Calculated properties

| compound | symmetry | case | theory | remark | result | measured |
|---|---|---|---|---|---|---|
| Ga₂SeS | C2/m, No. 12 | - | LDA | - | calculated Eg (direct) 0.989 eV | - |
| CaZrCo₄Si₄ | C2/m, No. 12 | point defect Si(Co) (q = 0) (site 1 of 2), 30-atom cell, from the pure elements | PBEsol | - | defect formation enthalpy ΔHf 1.2 eV | - |
| Sn₄S₅Se₃ | Cm, No. 8 | - | PBE+D3(BJ) | - | calculated Eg (direct) 0.872 eV | SnS1.25Se0.75 (alloy, P-3m1): optical gap = 1.71 eV (300 K, piezoreflectance) |
| Mo₂WO₉ | Cmmm, No. 65 | - | r2SCAN | doubtful: the gap is so narrow that the bands may be inverted | CBM effective mass 0.23 m_e | - |
| LaAlO₃ | Cmcm, No. 63 | point defect Ge(Al) (site 2 of 2), 1 in 6 | PBEsol | - | cell spin magnetic moment 1 μB; highest spin magnetic moment among all atomic sites 0.151 μB | - |
| (100)-oriented Ag₃PS₄ surface | Pmn2₁, No. 31 | 11.3 Å film | r2SCAN | - | mean nearest-neighbour distance 2.215 Å; film thickness t from the outermost nuclear positions 11.07 Å; shortest interatomic contact 2.016 Å | - |
| MoSiC₂ | P6₃mc, No. 186 | point defect Cuᵢ (q = 0), 32-atom cell, from the pure elements | LDA | doubtful: it includes the strain energy of another functional's geometry | defect formation enthalpy ΔHf 0.7 eV | - |
| Ag₂NiSn | Pmn2₁, No. 31 | - | PBEsol | - | cell volume per atom 16 Å^3/atom | - |